Crystal & Symmetry & Case & Functional & Remark & Result & expt. \\
\hline
HfPtSe4 & C2/m & - & rev-vdW-DF2 & - & formation energy -0.8 eV per atom & - \\
In$_{2}$BAlN$_{4}$ & No. 8 & - & PET-OMat-S (machine-learned potential) & - & formation energy -0.3 eV per atom & - \\
MoTaCSi & No. 160 & - & GGA-PBEsol & - & formation energy -0.3 eV per atom & - \\
GeSc$_{2}$Te$_{4}$ & No. 66 & - & PET-OMAD-S (machine-learned potential) & - & formation energy -0.8 eV per atom & - \\
TiZr$_{2}$HfO$_{8}$ & No. 115 & - & PBEsol+U & doubtful & hole mass (harmonic mean over directions) 1.181 m_e & - \\
LaRu4P12 & Im-3 & - & r²SCAN & - & density of states within about 0.4 eV of the Fermi level 0.174 states/eV per atom & - \\
Ru$_{7}$Nb$_{2}$Ta$_{5}$ & No. 123 & biaxially strained by +1.5% in the (001) plane & GGA-PBEsol & doubtful & energy relative to the unstrained cell 6.568 meV/atom & - \\
Sr2BiTaO6 & I4/m & - & PBE0@PBE & - & calculated band gap 4.4 eV & - \\
trigonal platinum dibismuthide & No. 157 & biaxially strained by -3% in the (0001) plane & GGA-PBE & doubtful & density of states within about 0.2 eV of the Fermi level 0.313 states/eV per atom & - \\
V$_{2}$Nb$_{3}$CN$_{4}$ & No. 38 & biaxially strained by +4.5% in the (010) plane & r²SCAN & - & lattice constant a 2.916 Å; lattice constant b 2.839 Å; lattice constant c 26.07 Å; density 6.905 g/cm³; mean distance to the nearest neighbour 2.209 Å; shortest distance from Nb to its first shell of neighbours 2.215 Å & - \\
GaAgSeS & No. 24 & biaxially strained by -3% in the (001) plane & PET-MAD-S 1.6 (machine-learned potential) & - & volume 23 Å³ per atom & - \\
Ga2Al2AsSb3 & R3m & -2.25% uniaxial strain along [0001] & r²SCAN & - & lowest optical phonon at the zone centre (negative if imaginary) 39.50 cm⁻¹ & - \\
gamma-CuI & F-43m & at 2 GPa & GW (G0W0@PBE) & - & calculated smallest direct gap 1.833 eV & CuI (F-43m) at ambient pressure: band gap 2.95 eV \\
Cr$_{4}$AlCuS$_{8}$ & No. 216 & biaxially strained by -1.5% in the (001) plane & CHGNet 0.3.0 (machine-learned potential) & without LO-TO splitting & highest zone-center phonon frequency 342 cm⁻¹ & - \\
Ni$_{4}$Pt$_{3}$CoSi$_{8}$ & No. 8 & uniaxial [001] strain of -1.5% & r2SCAN+rVV10 & - & density of states within about 0.4 eV of the Fermi level 0.260 states/eV per atom; energy relative to the unstrained cell 1.893 meV/atom; uniaxial stress, positive in tension -3.041 GPa & - \\
cubic zirconium(IV) oxide & No. 225 & - & RPBE & - & mean electron effective mass 0.82 electron masses & - \\